1. NaCaLaCl₆ (space group P3): r2SCAN cell volume per atom 23.7 A^3/atom
2. antiperovskite Mn₃ZnN (space group Pm-3m): PBEsol cell volume per atom 10.4 A^3/atom [observed: volume 11.88 Å³/atom (diffraction)]
3. BaIr₂As₂ (space group I4/mmm): vdW-DF3-opt2 cell volume per atom 21.4 A^3/atom
4. BaAu₂P₄ (space group Fddd): PBEsol cell volume per atom 21.9 A^3/atom [observed: volume 22.54 Å³/atom (293 K, diffraction)]
5. KCdClBr2 (space group P21/m): WC cell volume per atom 30.7 A^3/atom
6. ZrNb₂W₃ (space group P4/mmm): TPSS cell volume per atom 17.4 A^3/atom
7. Ta₅Pt (space group Cmmm): PET-OMat-S (machine-learned potential) cell volume per atom 17.7 A^3/atom
8. TlNaTeBr₄Cl₂ (space group C2): r2SCAN cell volume per atom 35.0 A^3/atom